{"compound": "SnOS", "space_group": "P2₁3", "method": "GGA-PBE", "remark": "doubtful: the gap is so narrow that the bands may be crossed or inverted", "calculated minimum direct energy gap [eV]": 0.229}
{"compound": "cadmium sulfide (CdS)", "space_group": "P6₃mc", "system": "ε_biax = +0.5% in the (101̄0) plane", "method": "HSE06@PBE", "calculated minimum direct energy gap [eV]": 2.015, "lab value": "unstrained CdS (F-43m): band gap = 2.5 eV"}
{"compound": "AgO₄I", "space_group": "I4̄2m", "system": "ε_biax = +1.6% in the (001) plane", "method": "HSE06@PBE", "calculated minimum direct energy gap [eV]": 2.448}
{"compound": "cubic perovskite lead hafnate", "system": "relaxed from Pm-3m", "method": "r²SCAN", "calculated minimum direct energy gap [eV]": 2.906, "lab value": "PbHfO3 (perovskite, Pbam): band gap = 3.4 eV (optical measurement)"}
{"compound": "SnSi₃C₄", "space_group": "P4̄3m", "system": "ε_biax = +0.5% in the (111) plane", "method": "GW (G0W0@PBE)", "calculated minimum direct energy gap [eV]": 2.429}
{"compound": "PbSrHf2O6", "space_group": "P4/mmm", "system": "on the lattice of BaSrHf2O6", "method": "GGA-PBE", "calculated minimum direct energy gap [eV]": 3.261}
{"compound": "GaSBr", "space_group": "Pmmn", "method": "LDA+U", "calculated minimum direct energy gap [eV]": 1.305}
{"compound": "Cs₂ClBr", "space_group": "P4/mmm", "system": "ε_biax = -1.5% in the (001) plane", "method": "HSE06", "calculated minimum direct energy gap [eV]": 6.274}
{"compound": "silver chromate (Ag₂CrO₄)", "space_group": "Cmcm", "method": "GGA-PBEsol", "calculated minimum direct energy gap [eV]": 1.033}
{"compound": "lutetium niobate (LuNbO₄)", "space_group": "P4̄m2", "method": "SCAN", "calculated minimum direct energy gap [eV]": 2.386}
{"compound": "NbNaSe₂", "space_group": "P6₃/mmc", "system": "ε_biax = +2.4% in the (0001) plane", "method": "LDA", "calculated minimum direct energy gap [eV]": 1.091}
{"compound": "InGaN2", "space_group": "Pmc21", "system": "-1% uniaxial strain along [001]", "method": "HSE06@PBE", "calculated minimum direct energy gap [eV]": 1.458, "lab value": "In0.5Ga0.5N (alloy, wurtzite, P63mc): band gap = 1.75 eV (film, 295 K, optical absorption)"}
{"compound": "half-Heusler CoTiAs", "space_group": "F4̄3m", "method": "r²SCAN", "calculated minimum direct energy gap [eV]": 2.204}
{"compound": "HgCdTe₂", "space_group": "P3m1", "system": "ε_biax = +1% in the (0001) plane", "method": "HSE06", "calculated minimum direct energy gap [eV]": 0.320}
{"compound": "NbAlMg₄O₈", "space_group": "I4̄", "system": "+3.38% shear deformation between [001] and [100]", "method": "HSE06@PBE", "calculated minimum direct energy gap [eV]": 5.149}
{"compound": "platinum diselenide (PtSe₂)", "system": "2D sheet, biaxial in-plane strain ε = +0.75%", "method": "GGA-PBE", "calculated minimum direct energy gap [eV]": 1.527}
{"compound": "Ga3AlN4", "space_group": "Pm", "system": "at 20 GPa", "method": "PBEsol+D3", "calculated minimum direct energy gap [eV]": 3.105, "lab value": "Ga3AlN4 (alloy, P63mc): band gap = 3.95 eV (film, 106 nm, 300 K, spectroscopic ellipsometry)"}
{"compound": "Sb2O2Te", "space_group": "R3m", "method": "TASK", "calculated minimum direct energy gap [eV]": 1.351}
{"compound": "InSc₅N₆", "space_group": "Cmmm", "method": "r2SCAN0", "calculated minimum direct energy gap [eV]": 2.602}
{"compound": "trigonal selenium", "space_group": "P3₂21", "method": "HSE06@PBE", "calculated minimum direct energy gap [eV]": 1.857, "lab value": "smallest direct gap = 1.95 eV (at an unstated temperature)"}
{"compound": "ZnCdTe₂", "space_group": "P3m1", "system": "+1.5% equibiaxial strain in (0001), other strain components zero", "method": "HSE06@PBE", "calculated minimum direct energy gap [eV]": 1.274}
{"compound": "cubic perovskite lead titanate", "system": "Pmmm prior to relaxation", "method": "B3LYP", "calculated minimum direct energy gap [eV]": 3.185}
{"compound": "pyrophanite (manganese titanate)", "system": "-4.5% equibiaxial strain in (0001), other strain components zero", "method": "GGA-PBE", "calculated minimum direct energy gap [eV]": 0.824}
{"compound": "wurtzite SiGe", "space_group": "P63mc", "method": "revPBE", "calculated minimum direct energy gap [eV]": 0.417}